First-principles data

compound & symmetry & system & lab value & method & remark & result \\
\hline
TaNb$_2$N$_3$ & #38 & - & - & MACE-MPA-0 (machine-learned potential) & - & atomic volume 10.9 Å³ per atom \\
Hg6Si2O7 & C2/m & - & volume = 16.74 Å³/atom (diffraction) & PBE+D3(BJ) & - & atomic volume 17.2 Å³ per atom \\
ordered GaSe$_{0.5}$S$_{0.5}$ & #160 & ultrathin sheet, 3 ML & - & LDA & doubtful & ionization potential (IP) 5.09 eV \\
TiSnSe$_4$ & #164 & neutral Sn antisite on the Ti site (Sn$_\text{Ti}$), 24-atom supercell & - & PBE+D3(BJ) & - & average outward movement of the atoms coordinating the defect site 0.122 Å; largest displacement of a host atom 0.126 Å \\
(101) tetragonal hafnium oxide surface & - & film thickness 11.9 Å & - & PBE & - & mean nearest-neighbor separation 2.083 Å; slab thickness between the outermost nuclei 10.51 Å; min. internuclear distance 2.054 Å \\
BaTiO$_3$ (barium titanate) & #6 & neutral interstitial Ba (Ba$_\text{i}$), 30-atom host supercell, chemical potentials taken from the elemental phases & - & r2SCAN & doubtful: it includes the strain energy of another functional's geometry & energy of formation 8.38 eV \\
Al$_2$Ni & #164 & neutral Al monovacancy (V$_\text{Al}$), 27-atom supercell & - & PBEsol & - & DOS near E$_F$ (about ±0.4 eV) 0.467 states/eV per atom \\
ZrTiN & #65 & Se dopant on a N site (Se$_\text{N}$) (next to 4 Ti and 2 Zr), 1-in-8 replacement & - & r2SCAN & - & DOS near E$_F$ (about ±0.4 eV) 0.497 states/eV per atom \\